PBE run on cubic ordered Mg₀.₅Cd₀.₅Ag in Fm3̄m, #225 finished: density of states N(E) averaged over approximately E_F ± 0.2 eV = 0.273 states/eV per atom, mean Fermi velocity ⟨v_F⟩ = 13.58 10⁵ m/s, intraband plasma frequency ω_p (isotropic average) = 8.493 eV, mean ρ_0 × λ over crystal directions = 9.448 10⁻¹⁶ Ω m²
PBEsol run on wurtzite MgTe in P63mc, at 1 GPa finished: mean atomic volume = 32.5 Å3/atom [expt.: MgTe (P63mc) at ambient pressure: volume = 32.42 Å³/atom (diffraction)]
PBE run on tetragonal Al₂NiRh in P4/mmm, #123, at 12 GPa finished: density of states N(E) averaged over approximately E_F ± 0.2 eV = 0.392 states/eV per atom
PBE run on C54 TiSi2 in Fddd, +1.5% uniaxial strain along [100] finished: density of states N(E) averaged over approximately E_F ± 0.2 eV = 0.372 states/eV per atom, E(ε) − E(0) = 2.511 meV atom⁻¹, longitudinal stress in uniaxial tension (+) or compression (−) = 4.071 GPa
PBE run on low cristobalite (silicon(IV) oxide), +2.4% uniaxial strain along [100] finished: hole conductivity effective mass (directional harmonic mean) = 1.663 mₑ
PBE run on hexagonal LaNi₃Pb₂ in P6/mmm, #191 finished: lattice constant a = 5.852 Å, unit-cell parameter c = 4.110 Å, density = 9.938 g/cm³, nearest-neighbor distance averaged over all atoms = 2.780 Å, min. Pb–1NN distance = 2.660 Å, largest Pb–ligand distance in the first coordination shell = 2.660 Å
MS2 run on trigonal ordered Si₀.₅Ge₀.₅ in P3̄m1, #164 finished: mean atomic volume = 21.4 Å3/atom
SevenNet-0 (machine-learned potential) run on In3Cu5O4 in Cm finished: mean atomic volume = 16.0 Å3/atom
PBEsol+D3(BJ) run on monoclinic O₂SnZn in P2₁/m, #11 finished: effective mass of electrons = 0.39 mₑ
r²SCAN run on monoclinic Cs₂OS₃Y₂ in Pm, #6 finished: mean first-shell distance ⟨R⟩ for the Cs site = 3.367 Å
PBEsol run on orthorhombic C₂Si₂SnTa in Imm2, #44 finished: density of states N(E) averaged over approximately E_F ± 0.2 eV = 0.396 states/eV per atom
rev-vdW-DF2 run on CdI2-type hafnium(IV) selenide finished: mean atomic volume = 24.8 Å3/atom
r²SCAN run on trigonal Al₂As₂GaP in P3m1, #156, +1.5% uniaxial strain along [0001] finished: hole conductivity effective mass (directional harmonic mean) = 0.220 mₑ, E(ε) − E(0) = 2.241 meV atom⁻¹, longitudinal stress in uniaxial tension (+) or compression (−) = 2.185 GPa
PBE run on monoclinic BGa₂P₄Sc in Pm, #6 finished: mean atomic volume = 19.6 Å3/atom
PBE run on hexagonal AgIn in P6̄m2, #187 finished: density of states N(E) averaged over approximately E_F ± 0.2 eV = 0.307 states/eV per atom, mean Fermi velocity ⟨v_F⟩ = 11.22 10⁵ m/s
TPSS run on tetragonal CsLiO₆Ta₂ in P4/mmm, #123 finished: calculated band gap E_g = 2.09 eV
PET-OMAD-S (machine-learned potential) run on rhombohedral ordered Al₀.₅In₀.₅N in R3m, #160, -1% biaxial strain in the (0001) plane finished: E(ε) − E(0) = 2.675 meV atom⁻¹, average in-plane normal stress (+ tensile, − compressive) = -3.348 GPa
r²SCAN run on rhombohedral F₂O₂SmY in R3m, #160 (remark: doubtful: it includes the strain energy of another functional's geometry) finished: enthalpy of formation = -4.01 eV atom⁻¹
PBEsol run on Zn2SSe in P3m1 finished: min. optical phonon freq. at Γ (imag. as negative) = 59.59 cm-1
PBEsol run on ScRh6C2S2 in Pm, +3% biaxial strain in the (100) plane finished: mean atomic volume = 13.1 Å3/atom
PBE+U run on Cs3NiFeO4 in Cmcm finished: mean atomic volume = 21.7 Å3/atom
PBE run on monoclinic HfO₄V in P2₁, #4, +2% biaxial strain in the (010) plane finished: mean atomic volume = 11.6 Å3/atom
PBE run on B2 PtTi in Pm3̄m, #221 finished: density of states N(E) averaged over approximately E_F ± 0.2 eV = 1.470 states/eV per atom, mean Fermi velocity ⟨v_F⟩ = 3.780 10⁵ m/s
PBEsol run on trigonal AuGaSeTe in P3m1, #156 finished: mean atomic volume = 27.3 Å3/atom
PBE run on monoclinic Ga₈ScTaTi₄ in C2/m, #12 finished: lattice constant a = 8.475 Å, b-axis length = 6.539 Å, unit-cell parameter c = 8.506 Å, density = 6.981 g/cm³, nearest-neighbor distance averaged over all atoms = 2.645 Å, angle β between the conventional lattice vectors a and c = 100.2 °
PBE+D3(BJ) run on monoclinic ordered WS₁.₅Se₀.₅ in Cm, #8, +1% biaxial strain in the (100) plane finished: lattice constant a = 12.35 Å, b-axis length = 3.219 Å, unit-cell parameter c = 5.570 Å, density = 8.228 g/cm³, nearest-neighbor distance averaged over all atoms = 2.433 Å, min. S–1NN distance = 2.409 Å
LAK run on o-lithium manganese dioxide, +1% biaxial strain in the (010) plane finished: calculated band gap E_g = 1.50 eV
SevenNet-l3i5+D3(BJ) (machine-learned potential) run on rhombohedral BaO₆PbTi₂ in R3m, #160 finished: enthalpy of formation = -2.77 eV atom⁻¹
MACE-MPA-0 (machine-learned potential) run on CsLiNb2O6 in P4/mmm finished: Hill shear modulus = 88.57 GPa, isotropic Young's modulus in the Voigt–Reuss–Hill (VRH) scheme = 224.3 GPa, stiffness matrix element C11 = 286.4 GPa, stiffness matrix element C12 = 117.4 GPa, stiffness matrix element C13 = 76.19 GPa, stiffness matrix element C33 = 329.5 GPa
PBE run on Sc4InAl2N7 in R3m, -0.75% uniaxial strain along [1-100] finished: average lateral strain = 0.182 %
HSE06@PBE run on SeTeW, two-dimensional structure, +2.4% biaxial strain in its plane finished: calculated minimum vertical band gap = 1.463 eV
PBE run on NbSSe, two-dimensional structure finished: density of states N(E) averaged over approximately E_F ± 0.2 eV = 0.939 states/eV per atom, average in-plane Young's modulus of the sheet = 85.25 N/m